Simulation summary

## Sc-doped layered hexagonal AlN (16.7% of cation sites, layers held flat), on a wurtzite-phase (0001) template at +1% epitaxial strain, single quasirandom Al₄₀Sc₈N₄₈ supercell
DFT (LDA) results
remark: not checked against measurements
a-axis lattice constant: 3.194 Å
unit-cell parameter c: 4.338 Å

## layered hexagonal (held flat) GaN with Sc on 66.7% of the cation sites, stress-free, one quasi-random Sc32Ga16N48 cell
DFT-PBEsol results
a-axis lattice constant: 3.579 Å
unit-cell parameter c: 4.475 Å

## ScNi2In [Fm-3m]
DFT-PBEsol results
cell parameter a: 6.1838 Å

## Pca2₁ Hf₀.₇₅Zr₀.₂₅O₂ with an uncompensated oxygen-vacancy concentration of 1.56% of the O sublattice, stress-free, Hf₂₄Zr₈O₆₃ SQS supercell, one configuration
DFT (r2SCAN) results
remark: not checked against measurements
a-axis lattice constant: 5.255 Å
unit-cell parameter b: 5.041 Å
unit-cell parameter c: 5.061 Å

## Y2Cu2In [P4/mbm]
DFT (r2SCAN) results
cell parameter a: 7.504 Å
c-axis length: 3.747 Å

## gallium-doped Al₀.₆₇Sc₀.₃₃N, rocksalt phase, doping level 8.33% of cation sites, stress-free, Al₂₈Sc₁₆Ga₄N₄₈ SQS supercell, one configuration
r2SCAN+rVV10 results
a-axis lattice constant: 4.226 Å

## (Zn, Ta) co-doped layered hexagonal AlN with 16.7% Zn and 8.33% Ta on the cation sites, layers held flat, stress-free, Al₃₆Zn₈Ta₄N₄₈ SQS supercell, one configuration
DFT-PBEsol results
remark: not checked against measurements
a-axis lattice constant: 3.351 Å
unit-cell parameter c: 4.251 Å

## polar orthorhombic (Pca21) ZrO₂ with La on 6.25% of the cation sites and Ta on 6.25% of the cation sites, film orientation (001), 0% biaxial strain, Zr₂₈La₂Ta₂O₆₄ simulation cell, one quasi-random structure
DFT (r2SCAN) results
remark: not checked against measurements
a-axis lattice constant: 5.309 Å
unit-cell parameter b: 5.108 Å
unit-cell parameter c: 5.131 Å

## wz-AlN with Y on 25% of all cation sites, added plane by plane to adjacent (0001) layers, Al₃₆Y₁₂N₄₈ supercell, cell shape and volume relaxed to zero stress
hybrid DFT (HSE06) results
remark: not checked against measurements
a-axis lattice constant: 3.251 Å
unit-cell parameter c: 5.287 Å

## wurtzite Al0.83Sc0.17N with Ga on 50% of the cation sites, stress-free, one quasi-random Ga24Al16Sc8N48 cell
hybrid DFT (HSE06) results
remark: not checked against measurements
a-axis lattice constant: 3.215 Å
unit-cell parameter c: 5.131 Å

## polar orthorhombic (Pca21) ZrO2 with Sb on 12.5% of the cation sites and compensating vacancies on 3.12% of the O sites, stress-free, one quasi-random Zr28Sb4O62 cell
DFT (LDA) results
remark: not checked against measurements
a-axis lattice constant: 5.272 Å
unit-cell parameter b: 5.047 Å
unit-cell parameter c: 5.061 Å

## polar orthorhombic (Pca21) Hf₀.₅Zr₀.₅O₂ with Al on 12.5% of the cation sites and Ta on 12.5% of the cation sites, stress-free, Hf₁₂Zr₁₂Al₄Ta₄O₆₄ SQS supercell, one configuration
DFT-PBEsol results
remark: not checked against measurements
a-axis lattice constant: 5.270 Å
unit-cell parameter b: 4.955 Å
unit-cell parameter c: 5.017 Å

## La₃Al₁₁ [Immm], c > b > a
DFT (r2SCAN) results
cell parameter a: 4.437 Å
b-axis lattice constant: 10.075 Å
c-axis length: 13.159 Å
experimental value: a = 4.431 Å (diffraction, on the paper's own axes)

## orthorhombic Pca2_1 HfO₂ with La and Gd on 3.12% and 3.12% of the cation sites and compensating V_O on 1.56% of the O sites, stress-free, Hf₃₀LaGdO₆₃ SQS supercell, one configuration
DFT-PBEsol results
remark: not checked against measurements
a-axis lattice constant: 5.249 Å
unit-cell parameter b: 5.037 Å
unit-cell parameter c: 5.078 Å

## Pca2₁ Hf₀.₅Zr₀.₅O₂ with 6.25% Ti on the cation sites, film orientation (001), -2% biaxial strain, Hf₁₅Zr₁₅Ti₂O₆₄ simulation cell, one quasi-random structure
DFT (LDA) results
remark: not checked against measurements
a-axis lattice constant: 5.082 Å
unit-cell parameter b: 4.876 Å
unit-cell parameter c: 5.070 Å

## anatase cell of 16 TiO₂ units with 1 Ba and 2 Ta occupying Ti positions, lowest-energy config. found, stress σ = 0, s.g. P1, ideal anatase axes a ≤ b
r2SCAN+rVV10 results
remark: not checked against measurements
a-axis lattice constant: 3.786 Å
b lattice parameter: 3.804 Å
c-axis length: 10.204 Å
V_cell/Z: 36.72 Å3
largest absolute difference between a cell angle and 90°: 1.7 deg

## Mg-doped layered hexagonal ZnO (33.3% of cation sites, layers held flat), on a wurtzite-phase (0001) template at -3% epitaxial strain, single quasirandom Zn₃₂Mg₁₆O₄₈ supercell
r2SCAN+rVV10 results
remark: not checked against measurements
a-axis lattice constant: 3.142 Å
unit-cell parameter c: 5.473 Å

## Ruddlesden-Popper-type Sr₄Hf₃O₁₀, stress-free P21/c structure, axes of the undistorted Ruddlesden-Popper cell, a ≤ b
DFT-PBEsol results
remark: the Ruddlesden-Popper cell can't hold tilts that may lower it
a-axis lattice constant: 4.079 Å
b lattice parameter: 4.079 Å
c-axis length: 28.903 Å
V_cell/Z: 240.44 Å3

## Sc-doped wurtzite AlN with Sc on 8.33% of cation sites, film orientation (0001), +1% biaxial strain, Al₄₄Sc₄N₄₈ simulation cell, one quasi-random structure
DFT-PBEsol results
remark: not checked against measurements
a-axis lattice constant: 3.182 Å
unit-cell parameter c: 4.953 Å

## ZnTe [F-43m]
DFT (r2SCAN) results
cell parameter a: 6.114 Å
experimental value: a = 6.103 Å (cubic)

## wz-GaN:Ca,Ta with 4.17% Ca and 2.08% Ta as percentages of all cation sites, stress-free, Ga₄₅Ca₂TaN₄₈ SQS supercell, one configuration
hybrid DFT (HSE06) results
remark: not checked against measurements
a-axis lattice constant: 3.216 Å
unit-cell parameter c: 5.207 Å

## Ca-doped SrTiO₃ perovskite (4 Ca replacing Sr per 8 f.u.), epitaxial (110) film, in-plane biaxial strain of +2%, single quasirandom supercell with P1 symmetry, a ≤ b in pseudocubic notation
DFT-PBEsol results
remark: not checked against measurements; for one orientation of the dopants
a-axis lattice constant: 3.838 Å
b lattice parameter: 3.924 Å
c-axis length: 3.940 Å
V_cell/Z: 59.32 Å3

## wurtzite AlN with Zn on 16.7% of the cation sites and Si on 16.7% of the cation sites, (0001) film at +2% biaxial strain, one quasi-random Al32Zn8Si8N48 cell
DFT (LDA) results
remark: not checked against measurements
a-axis lattice constant: 3.141 Å
unit-cell parameter c: 4.907 Å

## Gd-doped wurtzite GaN with Gd on 33.3% of cation sites, film orientation (0001), 0% biaxial strain, Ga₃₂Gd₁₆N₄₈ simulation cell, one quasi-random structure
DFT (r2SCAN) results
remark: not checked against measurements
a-axis lattice constant: 3.413 Å
unit-cell parameter c: 5.370 Å